First-principles data

At the r2SCAN meta-GGA level, MgCdZnAs2 [I41/acd] shows a V/N of 23.1 Å³/atom.
At the r²SCAN+rVV10 level, trigonal CdBi2 [#164] shows a V/N of 30.5 Å³/atom.
According to r2SCAN meta-GGA, rhombohedral ScGeSe3 [#148] has a V/N of 26.0 Å³/atom.
According to r²SCAN+rVV10, orthorhombic Mg2ZnAs2 [#73] (non-spin-polarized) has a V/N of 22.1 Å³/atom.
Experimentally, SO2 (Aea2) has a volume of 18.45 Å³/atom (143 K, diffraction). According to HSE06+D3, SO2 [Aea2] has a V/N of 18.1 Å³/atom.
At the r²SCAN+rVV10 level, rhombohedral Sr2SbI [#166] shows a V/N of 39.3 Å³/atom.
According to r²SCAN+rVV10, CaHf3S6 [I41/amd] has a V/N of 21.7 Å³/atom.
At the r²SCAN+rVV10 level, triclinic Tl2PdAs4Se8 [#2] shows a V/N of 26.7 Å³/atom.
In experiments on Na2PtH4 (I4/mmm), the volume is 13.49 Å³/atom (diffraction). According to PBE0, tetragonal Na2PtH4 [#139] has a V/N of 13.2 Å³/atom.
According to r2SCAN meta-GGA, KYMg2Se4 [P-3m1] has a V/N of 27.8 Å³/atom.
According to r2SCAN meta-GGA, cubic BeAl7 [#225] has a V/N of 15.1 Å³/atom.
In experiments on LiAlSi (F-43m), the volume is 17.38 Å³/atom (diffraction). At the r2SCAN meta-GGA level, half-Heusler LiAlSi shows a V/N of 17.3 Å³/atom.